Task: estimate the PBEsol+D3(BJ) result for ordered Ga₀.₂₅Al₀.₇₅N (P-4m2, no. 115) (under biaxial strain of +2% in the (100) plane, other dimensions fixed).
Answer: computed smallest direct gap 3.005 eV
Experiment gives Ga0.25Al0.75N (alloy, wurtzite, P63mc) a band gap of 5.25 eV (film, 300 K, deep-UV photoluminescence).

Task: estimate the PBEsol result for AlB₂N₃ (P-4m2, no. 115) (+1.5% biaxial strain parallel to (001)).
Answer: energy relative to the unstrained cell 5.990 meV/atom and mean in-plane stress, positive in tension 8.901 GPa

Task: estimate the PET-OMAD-S (machine-learned potential) result for ordered W₀.₇₅Mo₀.₂₅N (P-6m2, no. 187).
Answer: formation energy -0.36 eV/atom

Task: estimate the PBEsol result for Rb₂Ca₂SbBi (P4mm, no. 99).
Answer: electron effective mass 0.19 m_e

Task: estimate the HSE12s result for the Sc-Rh-Fe-Cd compound ScRhFeCd (I-4m2, no. 119) (remark: doubtful: it relaxed to a cell whose proportions differ from the given one's by over 8%).
Answer: volume 17.0 Å³/atom

Task: estimate the PBEsol result for ordered GeAl₁.₅Ga₀.₅O₄ (P1, no. 1).
Answer: electron effective mass 1.18 m_e

Q: What does optB88-vdW give for LaIr₂B₂N (I4/mmm, no. 139) (+1.6% axial strain in the [001] direction)?
A: The density of states within about 0.2 eV of the Fermi level is 0.198 states/eV per atom, the energy relative to the unstrained cell is 2.174 meV/atom and the uniaxial stress, positive in tension is 3.730 GPa.

Q: What does rVV10 give for Sn3S5Se (P31m) (remark: without LO-TO splitting)?
A: The highest zone-center phonon is 303 cm-1.

Q: What does PET-MAD-S 1.6 (machine-learned potential) give for NbSiC₂ (R3m, no. 160)?
A: The elastic constant C44 is 68.03 GPa, the Poisson's ratio (Hill average) is 0.287, the longitudinal speed of sound in a polycrystal is 8.169 km/s, the transverse speed of sound in a polycrystal is 4.462 km/s and the elastic Debye temperature is 643.7 K.

Q: What does mTASK give for K2CrOCl5 (Cm)?
A: The largest spin moment on one atom is 1.882 μB.

Task: estimate the Stillinger-Weber (force field) result for ordered CdS₀.₆Se₀.₄ (I-4m2, no. 119) (-1% axial strain in the [001] direction) (remark: without LO-TO splitting).
Answer: highest zone-center phonon 381 cm-1

Q: What does HSE06 give for AlB₂As₃ (P3m1, no. 156)?
A: The computed band gap is 1.02 eV.

Q: What does r2SCAN+D3(BJ)-ATM give for K2NaLiZn2Te4 (C222)?
A: The formation energy is -0.94 eV/atom.

Task: estimate the HSE06 result for GeSi₅C₆ (P-4m2, no. 115).
Answer: computed band gap 2.22 eV

Task: estimate the DD-RSH-CAM result for yttrium oxyselenide (Y₂O₂Se) (P-3m1, no. 164) (+2.4% biaxial strain parallel to (0001)).
Answer: computed smallest direct gap 4.008 eV

Q: What does DD-r2SCANH give for the francium silver chloride Fr₂Ag₃Cl₅ (C2/m, no. 12)?
A: The computed band gap is 5.26 eV.